Mo2 S1 Se1 Te2 [P3m1] (+2% biaxial strain in the (0001) plane) was studied in DFT (LDA) (remark: doubtful: the gap is so narrow that the bands may be crossed or inverted), where its calculated smallest direct gap equals 0.253 eV.

Within r2SCAN0, Sc2InGaO6 (scandium indium gallium oxide) [P-3m1] is found to have a calculated smallest direct gap of 4.875 eV.

In2GaAl5N8 [P3m1] (-1.6% biaxial strain in the (0001) plane) was studied in PBE+D3, where its calculated smallest direct gap equals 0.923 eV.

K1 O1 S1 Y1 [Pmm2] was studied in HSEsol, where its calculated smallest direct gap equals 2.550 eV.

ordered Mg0.5Zn0.5Cl2 [P-4m2] (-2% uniaxial strain along [110]) was studied in LAK, where its calculated smallest direct gap equals 5.040 eV.

Measurements on CdZn4S5 (alloy, F-43m) find a band gap of 3.25 eV (film, 190 nm, optical absorption). Within SCAN, CdZn4S5 [R3m] (+2.25% uniaxial strain along [0001], other dimensions held) is found to have a calculated smallest direct gap of 1.957 eV.

KY2AgO4 (potassium yttrium silver oxide) [C2/m] (-2.4% biaxial strain in the (010) plane) was studied in HSE06@PBE, where its calculated smallest direct gap equals 4.239 eV.

Within PBE0@PBE, GaAlAs2 [Cm] (+1% biaxial strain in the (001) plane) is found to have a calculated smallest direct gap of 2.106 eV.

NaSrP (sodium strontium phosphide) [P-62m] was studied in RPBE, where its calculated smallest direct gap equals 1.223 eV.

cristobalite-type boron phosphate [I-4] (on the lattice of BAsO4) was studied in HSE06@PBE, where its calculated smallest direct gap equals 9.058 eV.

Within LDA+U, marcasite-type iron diselenide [Pnnm] (+2% biaxial strain in the (010) plane) is found to have a calculated smallest direct gap of 1.420 eV.

Experiment gives unstrained WO3 (P21/c) a smallest direct gap of 3.5 eV (direct optical gap, photoelectrochemical). monoclinic tungsten trioxide [P2_1/c] (+0.8% uniaxial strain along [001]) was studied in DFT-PBE (remark: doubtful: the cells may differ in a second way, such as a distortion that only some of them made, so their differences needn't come from the stated change), where its calculated smallest direct gap equals 1.187 eV.

Measurements on unstrained W0.5Mo0.5S2 (alloy, 2H, P63/mmc) find a smallest direct gap of 1.94 eV (80 K, reflectance spectroscopy). ordered W0.5Mo0.5S2 [P-6m2] (+1.2% uniaxial strain along [11-20]) was studied in PBE0@PBE, where its calculated smallest direct gap equals 2.714 eV.

Experimentally, RbCl (Fm-3m) has a band gap of 8.2 eV (rocksalt, 80 K, direct, Γ15(3/2)-Γ1 interband threshold, optical absorption). rock-salt RbCl [Fm-3m] was studied in GW (G0W0@PBE), where its calculated smallest direct gap equals 7.677 eV.

Within DFT (LDA), vacancy-ordered double perovskite cesium hexachloropalladate(IV) is found to have a calculated smallest direct gap of 1.363 eV.

Within PBE+D3(BJ), Al2 Mg1 O6 Si1 [P-3m1] (-3% biaxial strain in the (0001) plane) is found to have a calculated smallest direct gap of 2.371 eV.

Within GFN1-xTB (tight binding), ordered Si0.5Ge0.5 [P3m1] (+1.2% uniaxial strain along [11-20]) (remark: doubtful: the gap is so narrow that the bands may be crossed or inverted) is found to have a calculated smallest direct gap of 0.354 eV.

La3YO6 [R-3] (-1% biaxial strain in the (0001) plane) was studied in HSE06@PBE, where its calculated smallest direct gap equals 5.641 eV.

Within DFT-r2SCAN, InGa2N3 (indium gallium nitride) [P3m1] is found to have a calculated smallest direct gap of 0.784 eV.

In experiments on ZrO2 (monoclinic, P21/c), the smallest direct gap is 5.3 eV (electron energy loss spectroscopy). Within BLYP, cotunnite-type zirconia [Pnma] is found to have a calculated smallest direct gap of 3.091 eV.

zirconium germanate (ZrGeO4) [P2/c] (on the lattice of ZrSiO4) was studied in r2SCAN+D3(BJ)-ATM, where its calculated smallest direct gap equals 4.549 eV.

Within DFT-PBE, tetragonal CsAuCl3 perovskite [I4/mmm] (+2.4% uniaxial strain along [001], other dimensions held) is found to have a calculated smallest direct gap of 0.618 eV.

Within BLYP+U, Al2 Au2 Se3 Te1 [C2] is found to have a calculated smallest direct gap of 0.672 eV.

Measurements on Mg0.5Zn0.5O (alloy, P63mc) find a band gap of 4.5 eV (film). ordered Mg0.5Zn0.5O [P-4m2] (at 8 GPa) was studied in DFT-PBE, where its calculated smallest direct gap equals 2.177 eV.